the rubidium potassium lithium selenide RbKLi$_{2}$Se$_{2}$ [#99] ((110) biaxial strain, ε$_{∥}$ = +3%, ε$_{⊥}$ = 0) was studied in r²SCAN+D3(BJ), where its static dielectric constant equals 8.5.
MoTa$_{5}$CN$_{5}$ [#156] was studied in SevenNet-0 (machine-learned potential), where its bulk modulus equals 314 GPa.
Within MACE-MPA-0 (machine-learned potential), the strontium nickel silicide SrNi$_{2}$Si$_{2}$ [#139] (-3.6% equibiaxial strain in (001)) (remark: without LO-TO splitting) is found to have a highest zone-center phonon of 301 cm⁻¹.
AlZn$_{2}$NO$_{2}$ [#36] was studied in DFT-PBEsol, where its formation energy equals -1.53 eV per atom.
ErNbSi [P4/nmm] was studied in DFT-PBEsol, where its density equals 7.887 g/cm³, its mean distance to the nearest neighbour equals 2.781 Å, its lattice constant a equals 3.979 Å, its lattice constant c equals 7.667 Å and its mean distance from the Er site to its 13 nearest neighbours equals 3.295 Å.
Ti3MoC2N2 [P4mm] was studied in HISS, where its calculated band gap equals 0.00 eV.
Within B3PW91, the sodium yttrium bismuth selenide Na$_{2}$YBiSe$_{4}$ [#10] is found to have a volume of 26.6 Å³ per atom.
Pt$_{3}$Ti$_{3}$GeSi$_{2}$ [#44] was studied in optB88-vdW, where its hole mass (harmonic mean over directions) equals 0.729 m_e.
GaAl3N4 [P3m1] (at 20 GPa) was studied in DFT-HSE06, where its calculated smallest direct gap equals 5.408 eV. Experiment gives Al0.75Ga0.25N (alloy, wurtzite, P63mc) a band gap of 5.25 eV (film, 300 K, deep-UV photoluminescence).
intermetallic NbCu [#123] was studied in DFT-HSE06 (remark: doubtful: it includes the strain energy of another functional's geometry), where its formation energy equals 0.15 eV per atom.
HfSeS [#164] (m/n superlattice, m = 4, n = 4) was studied in r²SCAN+D3(BJ), where its mean lattice thermal conductivity at 300 K equals 8.682 W/(m K), its lattice thermal conductivity across the c axis at 300 K equals 12.41 W/(m K), its lattice thermal conductivity along the c axis at 300 K equals 1.225 W/(m K) and its mean lattice thermal conductivity at 300 K with a single isotope of each element equals 8.784 W/(m K).
intermetallic GaAuBi$_{2}$ [#160] was studied in vdW-DF, where its elastic Debye temperature equals 72.74 K.
Within DFT-PBEsol, the chromium iron boride CrFeB$_{2}$ [#38] is found to have a volume of 8.0 Å³ per atom.
Mg$_{4}$PbSeTe$_{4}$ [#139] (external pressure of 6 GPa) was studied in DFT-PBEsol (remark: doubtful: two programs disagree under PBEsol), where its mean electronic relative permittivity equals 12.59 and its long-wavelength refractive index (mean over directions) equals 3.548.
SnTiS$_{2}$Te$_{2}$ [#156] was studied in HSE06+D3(BJ), where its lowest optical phonon at the zone centre (negative if imaginary) equals 28.92 cm⁻¹.
BaZn2BiP [F222] was studied in DFT-r2SCAN, where its density of states within about 0.4 eV of the Fermi level equals 0.257 states/eV per atom, its highest zone-centre vibration of the computed cell equals 205.9 cm⁻¹ and its energy of mixing from BaZn2Bi2 and BaZn2P2 in the I4/mmm structure equals 83.54 meV/atom.
Cd$_{5}$MgS$_{2}$Te$_{4}$ [#156] was studied in evGW0@PBEsol, where its calculated band gap equals 0.92 eV.
intermetallic PtZn$_{3}$ [#25] was studied in DFT-PBEsol, where its volume equals 13.9 Å³ per atom.
Within r²SCAN0, MgLi2SiTe4 [#121] (-2% uniaxial strain parallel to [100]) is found to have a calculated smallest direct gap of 3.091 eV.
D022 TaPd3 [I4/mmm] (-1.5% biaxial strain in the (001) plane) was studied in DFT-r2SCAN, where its lattice constant a equals 3.837 Å, its lattice constant c equals 8.129 Å, its density equals 13.88 g/cm³, its mean distance to the nearest neighbour equals 2.713 Å, its shortest distance from Pd to its first shell of neighbours equals 2.713 Å and its longest distance from Pd to its first shell of neighbours equals 2.795 Å. Experiment gives unstrained TaPd3 (I4/mmm) a = 3.88, c = 7.978 Å (diffraction).
Within DFT-HSE06, Ti2NbAlC2 [P63mc] is found to have a formation energy of -0.88 eV per atom.
the barium strontium sulfide Ba$_{2}$SrS$_{3}$ [#71] was studied in DFT-PBEsol, where its transverse speed of sound in a polycrystal equals 2.582 km/s and its elastic Debye temperature equals 274.4 K.
MgCdSSe [P3m1] was studied in DFT-r2SCAN, where its calculated band gap equals 1.96 eV.
Within DFT (LDA), intermetallic InYAuAg [#216] (remark: without LO-TO splitting) is found to have a highest zone-center phonon of 166 cm⁻¹.
Al$_{2}$ZnSiP$_{4}$ [#121] (in the unit cell of ZnGa$_{2}$SiP$_{4}$) was studied in DFT-PBEsol, where its calculated band gap equals 1.29 eV.
ordered Hf$_{0.75}$Zr$_{0.25}$S$_{2}$ [#10] was studied in DFT-r2SCAN (remark: doubtful: two programs disagree under PBEsol), where its lattice constant a equals 6.246 Å and its lattice constant c equals 11.57 Å.
Within DFT (LDA), intermetallic RhMg [#166] is found to have a density of states within about 0.4 eV of the Fermi level of 0.757 states/eV per atom.
Within DFT-HSE06, AgAlSTe [I212121] is found to have a calculated band gap of 1.93 eV.
AlGa$_{7}$N$_{5}$As$_{3}$ [#156] (-4.5% equibiaxial strain in (0001)) was studied in HSEsol, where its calculated band gap equals 0.00 eV.
the magnesium tin telluride Mg$_{4}$SnTe$_{5}$ [#71] was studied in r²SCAN+rVV10 (remark: doubtful: the gap is so narrow that the bands may be crossed or inverted), where its calculated band gap equals 0.12 eV.
Sr2NiAl2Ga [P-6m2] was studied in DFT-PBEsol, where its formation energy equals -0.24 eV per atom.
PdPbBr6 [R-3m] was studied in SevenNet-l3i5 (machine-learned potential) (remark: without LO-TO splitting), where its highest zone-center phonon equals 198 cm⁻¹.